Ga2TaNbO8 in Cm, No. 8 | LDA (remark: doubtful) | conduction-band effective mass: 1.69 m0
CaYSeS in R3m, No. 160, under +3.6% shear between [0001] and [1-100] | HSE06 | computed electronic band gap: 0.00 eV
SrIr2B2 in Fddd, No. 70 | r2SCAN+SOC | V/N: 15.3 A^3/atom [lab value: volume = 15.19 Å³/atom (diffraction)]
GaAs, under +1.5% shear between [110] and [001] | PBEsol (remark: without LO-TO splitting) | top zone-centre optical mode: 266 cm^-1 [lab value: unstrained GaAs (F-43m): highest zone-centre phonon = 269.1 cm⁻¹ (polycrystal, 295 K, micro-Raman)]